First-principles data

At the HISS level, C10H18Br2N4S2Sn in P-1 (+1.2% uniaxial strain along [010]) (remark: doubtful: the cells may differ in a second way, such as a distortion that only some of them made, so their differences needn't come from the stated change) shows a theoretical minimum direct band gap of 5.007 eV and a hole effective mass (harmonic mean over directions) of 2.953 m0.
At the HSE06 level, Cs2PbTe2 in Ibam, No. 72 shows a theoretical minimum direct band gap of 2.112 eV.
At the HSE06+D3 level, CH6BF4N3 in R3m (at 2 GPa) shows a theoretical minimum direct band gap of 7.444 eV and a hole effective mass (harmonic mean over directions) of 3.135 m0. As measured, CH6BF4N3 (R3m) at ambient pressure has an optical gap of 6.42 eV (UV transmission cut-off edge).
According to M06-SX, elemental nitrogen in C222_1, No. 20 has a theoretical minimum direct band gap of 10.49 eV and a median of the optical transition energies of 14.88 eV. When N2 (Pa-3) is measured, the optical gap is 8.5 eV (film, 6 K, VUV absorption).
At the HSE06 level, Sc4N2Te3 in Pnma, No. 62 (+3% [100] uniaxial strain, lateral dimensions fixed) shows a theoretical minimum direct band gap of 1.704 eV, a strain energy of 6.934 meV per atom and a uniaxial stress σ (positive in tension) of 3.154 GPa.
At the mTASK level, K2Ge2F4ICl in Pm, No. 6 shows a theoretical minimum direct band gap of 4.566 eV.
At the sX-LDA level, Li2Pb2Se3 in C2/m, No. 12 shows a theoretical minimum direct band gap of 1.255 eV.
At the r²SCAN+D3(BJ) level, C8H5ClN4 in P-1, No. 2 (under an applied pressure of 1.5 GPa) shows a theoretical minimum direct band gap of 2.933 eV.
At the HSE06+D3(BJ) level, TiZr3S4Se4 in P3m1, No. 156 (under an applied pressure of 1 GPa) shows a theoretical minimum direct band gap of 0.481 eV.
At the PBEsol level, PbMgS2 in P3m1, No. 156 (under an applied pressure of 8 GPa) shows a theoretical minimum direct band gap of 0.825 eV.
At the LDA level, Pb3Hg5S7Se in P3m1, No. 156 (remark: doubtful: the gap is so narrow that the bands may be crossed or inverted) shows a theoretical minimum direct band gap of 0.140 eV.
At the PBE0 level, BaCdBiF in P4/nmm, No. 129 shows a theoretical minimum direct band gap of 1.547 eV.
At the HSE06+D3 level, C10H16N2S2 in P-1, No. 2 (under an applied pressure of 1 GPa) shows a theoretical minimum direct band gap of 3.500 eV.
According to r²SCAN+D3(BJ), orthorhombic mercury oxide (under uniaxial strain of -2.4% in the [010] direction) has a theoretical minimum direct band gap of 1.710 eV.
According to HSE06, Ba2Sr2Se3Te in I4/mmm, No. 139 (under an applied pressure of 2 GPa) has a theoretical minimum direct band gap of 2.541 eV and a hole effective mass (harmonic mean over directions) of 0.410 m0.
At the HSE06 level, Ga2Al4N3P3 in Cm, No. 8 (under biaxial strain of +1% in the (100) plane) shows a theoretical minimum direct band gap of 1.277 eV, a strain energy of 2.471 meV per atom and a ⟨σ∥⟩ (tension positive) of 2.577 GPa.